Simulation summary

[optB88-vdW] tetragonal La2Pd4Al3Si [P-4m2], (100)-plane biaxial strain: +1.6% (remark: doubtful): density of states within about 0.2 eV of the Fermi level = 0.635 states/eV per atom
[HLE17] tetragonal BaSrCa2S8 [P422]: hole mass (harmonic mean over directions) = 0.618 m_e
[rev-vdW-DF2] Sc2SSe2 [R3m]: bulk modulus = 37 GPa
[PBEsol+DMFT] hexagonal FeS [P-6m2] (remark: not the ground state): largest lasting moment of a d shell in the paramagnet = 1.829 μB, largest instantaneous moment of a d shell = 2.387 μB, mass enhancement of the quasiparticles = 3.782
[GGA-PBEsol] cubic TiCo5 [F-43m], (001)-plane biaxial strain: +1.5% (remark: doubtful): volume = 12 Å³/atom
[HSE06+D3(BJ)] borazine (BNH2), under 1.5 GPa: computed band gap = 6.1 eV
[GGA-PBEsol] tetragonal KSrAs [P4/nmm] (remark: doubtful): mean electronic relative permittivity = 6.162, long-wavelength refractive index (mean over directions) = 2.482
[HSE06+D3(BJ)] β-V2O5: computed smallest direct gap = 3.147 eV; vs experiment: V2O5 (Pmmn): smallest direct gap = 2.3 eV (powder, diffuse reflectance)
[SevenNet-0 (machine-learned potential)] rhombohedral ZnIn4P4S [R3m] (remark: without LO-TO splitting): top optical phonon = 339 cm-1
[rev-vdW-DF2] monoclinic MoPt2S6 [C2/m]: energy of formation = -0.5 eV/atom
[r²SCAN] Hf4NbN4 [I4/m] (remark: doubtful: two programs disagree under PBEsol): energy of formation = -1.7 eV/atom
[HSE06+BSE] rhombohedral CdHfO3 [R-3]: refractive index at 589 nm with excitons = 2.185
[r²SCAN] trigonal Co3Ni5Al4 [P3m1]: density = 7.024 g/cm³, mean distance to the nearest neighbour = 2.426 Å, lattice constant a = 4.007 Å, lattice constant c = 9.831 Å, mean distance from the Al site to its 11 nearest neighbours = 2.545 Å
[SevenNet-l3i5 (machine-learned potential)] tetragonal Ba2TiNbO6 [P4/mmm]: bulk modulus = 156 GPa
[SevenNet-l3i5 (machine-learned potential)] monoclinic VMoCr2C2 [Pm]: volume = 11 Å³/atom
[LAK] rhombohedral TlAgMnSnI6 [R3]: largest spin moment on one atom = 4.478 μB